First-principles data

NaCl-type BaS, -2% biaxial strain in the (001) plane; GLLB-SC (remark: doubtful); harmonic average of the effective mass of holes over crystal directions 0.623 m₀
Rb2BrCl in P4/mmm; DFT-PBE; Voigt–Reuss–Hill shear modulus 6.92 GPa; Young's modulus E in the Hill approximation 17.60 GPa; highest Gamma-point phonon wavenumber of the calculated cell 95.69 cm^-1; ν (Hill average) 0.272; longitudinal sound velocity v_l (polycrystalline) 2.744 km s⁻¹; transverse wave speed c_T in a polycrystalline solid 1.535 km s⁻¹
ordered Cd0.5Zn0.5Se in P-4m2, tetragonal; WC; volume 25 Å^3/atom
fluorite-type LuH2 in Fm-3m, cubic; DFT (LDA); volume 10 Å^3/atom; vs experimental value: volume = 10.62 Å³/atom (diffraction)
zincblende HgTe; rSCAN; volume 36 Å^3/atom; vs experimental value: volume = 34.01 Å³/atom (diffraction)
OsSe2 in P4_2/mnm, tetragonal; DFT-PBEsol; electronic density of states near the Fermi level (within about 0.2 eV) 0.346 states/eV per atom
D019 Ti3In in P6_3/mmc, hexagonal; DFT (r2SCAN); formation energy from the elements -0.2 eV/atom
Na3Y2LuS6 in C2/m, monoclinic; PET-OMAD-S (machine-learned potential); Voigt–Reuss–Hill shear modulus 26.71 GPa; Young's modulus E in the Hill approximation 66.96 GPa; highest Gamma-point phonon wavenumber of the calculated cell 269.7 cm^-1; E_mix (ref. NaYS2 and NaLuS2, both R-3m) 5.610 meV per atom; ν (Hill average) 0.254; longitudinal sound velocity v_l (polycrystalline) 4.557 km s⁻¹
cubic ZnS, at 7.5 GPa; DFT-PBEsol; cell parameter a 5.213 Å; density 4.569 g/cm³; average nearest-neighbor distance 2.257 Å; shortest S nearest-neighbour distance 2.257 Å; d_max from S to its first coordination shell 2.257 Å; dilatation ΔV/V -7.540 %; vs experimental value: ZnS (F-43m) at ambient pressure: a = 5.41 Å (quoted from Landolt-Börnstein); ZnS (sphalerite, F-43m) at ambient pressure: density = 4 g/cm³ (natural, 1.18 wt% Fe)
ordered In0.5Al0.5P in P3m1, trigonal, +1.6% biaxial strain in the (0001) plane, other dimensions held; GW (G0W0 from PBE); calculated minimum vertical band gap 2.196 eV; vs experimental value: In0.5Al0.5P (alloy, F-43m): smallest direct gap = 2.61 eV (film, 6e+17 carriers per cm³, p-type cladding layer in laser structure, photoreflectance)
CaGaSiH in P3m1, trigonal, -1.5% biaxial strain in the (0001) plane; MACE-MPA-0 (machine-learned potential); lowest ω_opt(Γ) (< 0 if imaginary) 149.3 cm^-1
CsCl-type RhY; PET-OMAD-S (machine-learned potential); longitudinal sound velocity v_l (polycrystalline) 4.295 km s⁻¹; transverse wave speed c_T in a polycrystalline solid 1.948 km s⁻¹; Debye temperature (elastic) 243.8 K